We ran PBEsol on lanthanum aluminum germanide (space group I4_1md) (remark: without LO-TO splitting) and found that its ω_max(Γ) is 359 cm-1. When LaAlGe (I41md) is measured, the highest zone-centre phonon is 353 cm⁻¹ (body-centred tetragonal, single crystal, 300 K, polarised Raman).
We ran r2SCAN on Cu2GeS2Te (space group Imm2) (+2% uniaxial strain along [010], other dimensions held) (remark: without LO-TO splitting) and found that its ω_max(Γ) is 351 cm-1.
When ordered Cs0.4Li0.6I (space group C2/m) (under an applied pressure of 8 GPa) is calculated with PBEsol (remark: without LO-TO splitting), the ω_max(Γ) is 436 cm-1.
We ran MACE-MPA-0 (machine-learned potential) on RuPd5 (space group P-62m) (under uniaxial strain of +3% in the [11-20] direction, other dimensions fixed) (remark: without LO-TO splitting) and found that its ω_max(Γ) is 167 cm-1.
When Sc4GaN5 (space group R-3m) is calculated with r2SCAN (remark: without LO-TO splitting), the ω_max(Γ) is 683 cm-1.
When Sr2AgCuAs2 (space group P-6m2) is calculated with SevenNet-0 (machine-learned potential) (remark: without LO-TO splitting), the ω_max(Γ) is 178 cm-1.
We ran GAM on Ti3Pt4 (space group I4/mmm) (remark: without LO-TO splitting) and found that its ω_max(Γ) is 270 cm-1.
We ran PBEsol on InAl4P5 (space group R3m) (+1% biaxial strain in the (0001) plane) (remark: without LO-TO splitting) and found that its ω_max(Γ) is 460 cm-1.
When Pd3In (space group Pm-3m) is calculated with PBEsol (remark: without LO-TO splitting), the ω_max(Γ) is 205 cm-1.
We ran B3LYP+SOC on Na2BaSnCl6 (space group R3) (lattice fixed to that of Na2SrSnCl6) (remark: without LO-TO splitting) and found that its ω_max(Γ) is 212 cm-1.
We ran r2SCAN on Al4C2SSe (space group I-4) (+5.4% shear deformation between [100] and [001]) (remark: without LO-TO splitting) and found that its ω_max(Γ) is 767 cm-1.
We ran PBEsol on ordered Mg0.25Zn0.75O (space group P-4m2) (remark: without LO-TO splitting) and found that its ω_max(Γ) is 593 cm-1.
When ZrTi2Ni3Si3 (space group P3m1) (-1.5% (0001) biaxial strain) is calculated with r2SCAN (remark: without LO-TO splitting), the ω_max(Γ) is 359 cm-1.
When PdAu2Zn (space group I-4m2) (on the lattice of NiAu2Zn) is calculated with r2SCAN (remark: without LO-TO splitting), the ω_max(Γ) is 199 cm-1.
When Ta4SnC2P (space group P-6m2) is calculated with HSE06 (remark: without LO-TO splitting), the ω_max(Γ) is 669 cm-1.
When In4Ga2As3Sb3 (space group P3m1) (under uniaxial strain of +0.5% in the [1-100] direction) is calculated with r2SCAN (remark: without LO-TO splitting), the ω_max(Γ) is 246 cm-1.
When In2Al2PSb2As (space group C2) is calculated with LDA (remark: without LO-TO splitting), the ω_max(Γ) is 390 cm-1.
When In4AlN4Sb (space group R3m) is calculated with PBEsol (remark: without LO-TO splitting), the ω_max(Γ) is 719 cm-1.
We ran rVV10 on ZrTi2SnS8 (space group P2/m) (-0.75% (001) biaxial strain) (remark: without LO-TO splitting) and found that its ω_max(Γ) is 358 cm-1.
When LiHg2AlSe4 (space group I-4) (+2% biaxial strain in the (110) plane) is calculated with PBEsol (remark: without LO-TO splitting), the ω_max(Γ) is 352 cm-1.
We ran r2SCAN on Au2AsPSe8 (space group C2) (remark: without LO-TO splitting) and found that its ω_max(Γ) is 432 cm-1.
When Mg3HgS3Te (space group Pmm2) is calculated with PET-MAD-S 1.6 (machine-learned potential) (remark: without LO-TO splitting), the ω_max(Γ) is 358 cm-1.
When In3AlSbP3 (space group Pmm2) (on the lattice of In3AlAsP3) is calculated with HSE06 (remark: without LO-TO splitting), the ω_max(Γ) is 433 cm-1.
When Hf6PtAl2 (space group P-62m) (-1% (11-20) biaxial strain) is calculated with PBEsol (remark: without LO-TO splitting), the ω_max(Γ) is 322 cm-1.